Simulation summary

crystal  space group  measured  method  net magnetic moment μ [Bohr magnetons per atom]
orthorhombic FeGdO3  -  saturation moment per atom = 0.0098 μB (orthoferrite, in a saturating field, weak ferromagnetic moment of canted antiferromagnet)  r²SCAN  0.00
Cs2F6LaLi  Fm-3m  -  r2SCAN0  0.00
SrCeN2  R-3m  -  r²SCAN  0.00
Ge2Mn5Na2O10  C2  -  r2SCAN+U  0.26
ordered In0.75Ga0.25P  Pmn2_1  -  r²SCAN  0.00
Bi2I3Cl3  Fdd2  -  LDA  0.00
MoO8Zr3  I-42m  -  r²SCAN  0.00
Co4GaY  P-6m2  Co4GaY (alloy, P6/mmm): saturation moment per atom = 0.7167 μB (4 K, magnetisation to 9 T)  r²SCAN  0.94
Bi2Cd2Se5  P-3m1  -  r2SCAN+rVV10  0.00
AlCoLa2O6  R-3  -  r2SCAN+U  0.00
ordered LiGa0.4Al0.6O2  R3m  -  r²SCAN  0.00
AlFe6Si  P4/mmm  Fe3Al0.5Si0.5 (alloy): saturation moment per atom = 1.38 μB (10 K, spontaneous magnetisation, vibrating sample magnetometer)  PBE  1.37